* Ta5WMn4 (space group P4/mmm), at 12 GPa: DFT-r2SCAN density of states within about 0.2 eV of the Fermi level 0.464 states/eV per atom
* monoclinic Cr1 Fe3 Li4 O8 (space group P2/m, no. 10), -1.6% biaxial strain in the (001) plane: DFT-PBEsol net magnetic moment 0.37 μB per atom
* monoclinic C1 Si9 Sn4 (space group Cm, no. 8), +0.8% uniaxial strain along [001]: DFT-PBEsol volume 21.4 Å³ per atom
* L21 TiCo2Al: DFT-r2SCAN density of states within about 0.2 eV of the Fermi level 0.294 states/eV per atom, mean Fermi velocity 4.328 10⁵ m/s, spin polarisation near the Fermi level 98.97 %, largest spin moment on one atom 0.818 μB [experimental value: ordered moment 0.35 μB (for Co)]
* WMnFeGa (space group F-43m): DFT-r2SCAN calculated band gap 0.00 eV
* orthorhombic argentic fluoride (space group Cmce, no. 64), +0.5% biaxial strain in the (010) plane: TM density of states within about 0.2 eV of the Fermi level 0.560 states/eV per atom
* monoclinic Ni3 W1 (space group P21/m, no. 11): vdW-DF density of states within about 0.4 eV of the Fermi level 0.696 states/eV per atom
* GaAlPSb (space group P-4m2): PET-OMAD-S (machine-learned potential) elastic constant C44 43.02 GPa, Poisson's ratio (Hill average) 0.273, Vickers hardness (empirical estimate) 5.098 GPa, longitudinal speed of sound in a polycrystal 5.031 km/s, transverse speed of sound in a polycrystal 2.810 km/s, elastic Debye temperature 321.9 K
* Fe2Pd3Ni3 (space group Pm): LDA (VWN) net magnetic moment 1.03 μB per atom
* cubic Al1 Hg7 (space group Fm-3m, no. 225): DFT-r2SCAN density 11.98 g/cm³, mean distance to the nearest neighbour 3.273 Å, lattice constant a 9.259 Å, mean distance from the Hg site to its 12 nearest neighbours 3.273 Å
* orthorhombic Au4 Cu3 Pt1 (space group Pmmm, no. 47): DFT-PBEsol bulk modulus 183 GPa
* monoclinic Al6 As1 Ga2 N6 P1 (space group Cm, no. 8), +3% uniaxial strain along [100]: DFT-PBEsol energy relative to the unstrained cell 8.863 meV/atom, uniaxial stress, positive in tension 7.330 GPa
* Ti5W3CN3 (space group Imm2): DFT-r2SCAN formation energy -0.84 eV per atom
* tetragonal Pb3 Se4 Sn1 (space group I4/mmm, no. 139): HSE12s (remark: doubtful: the gap is so narrow that the bands may be crossed or inverted) calculated band gap 0.14 eV
* trigonal Al5 B2 Ga1 N8 (space group P3m1, no. 156): rSCAN calculated band gap 3.92 eV
* tetragonal Be2 Cd3 S1 Se4 (space group I-4m2, no. 119): B3PW91 calculated band gap 2.29 eV